Simulation summary

crystal, symmetry, case, expt., functional, remark, ionization potential [eV]
InSb-I, -, "(110)-oriented surface, 9.2 Å film", "ionisation energy = 4.77 eV (single crystal, (110) face, photoelectric threshold)", GGA-PBEsol, -, 4.58
monoclinic HfO2, P21/c, "(010)-oriented surface, 5.2 Å film", -, GGA-PBE, -, 3.85
ordered AlP0.5As0.5, P3m1, "(11-20)-oriented surface, 6.0 Å film", -, GGA-PBE, -, 5.56
Janus SnSSe, P3m1, "2D sheet, 3 layers", -, PBE+D3(BJ), doubtful, 5.65
aluminum tantalum oxide AlTaO4, -, "(001)-oriented slab, about 10 Å thick", -, DFT-LDA, -, 7.12
tungstenite (WS2), P63/mmc, "2D sheet, 3 layers", "WS2 (R3m): ionisation energy = 5.74 eV (film, 1 layer)", DFT-LDA, -, 5.45
cesium lithium chloride Cs2LiCl3, Cmcm, "(110)-oriented surface, 4.2 Å film", -, PBE+D3, -, 5.87
barium silver tin selenide BaAg2SnSe4, I222, "(010)-oriented surface, 7.4 Å film", -, GGA-PBEsol, -, 5.35
GeSb2Te4, R3m, "2D sheet, 1 layer", -, RPBE, doubtful, 4.89
zinc-blende AlAs, F-43m, "(110)-oriented surface, 6.1 Å film", AlAs (F-43m): ionisation energy = 6 eV, PBE+D3(BJ), -, 5.29
LaYGeI2, R3m, "2D sheet, 1 layer", -, r2SCAN meta-GGA, doubtful, 4.98
magnesium cadmium zinc oxide MgCd2Zn3O6, -, "(10-10)-oriented slab, about 10 Å thick ({11-20} on the underlying hexagonal axes), with Hg for the outermost Cd", -, DFT-LDA, -, 6.43
α-SnO, P4/nmm, "sheet, 2 layers", "SnO (P4/nmm): ionisation energy = 4.65 eV (film, p-type, measured in air, photoelectron spectroscopy in air)", rev-vdW-DF2, -, 4.77
ordered Ge0.5Si0.5O2, P21/c, "(010)-oriented surface, 4.3 Å film", -, GGA-PBEsol, -, 8.69
ordered SnS1.5Se0.5, Cm, "2D sheet, 3 layers", -, HSE06@PBE, doubtful, 6.50
magnesium telluride MgTe, -, "(110)-oriented slab, about 12 Å thick, with S for the outermost Te", -, r2SCAN meta-GGA, -, 4.37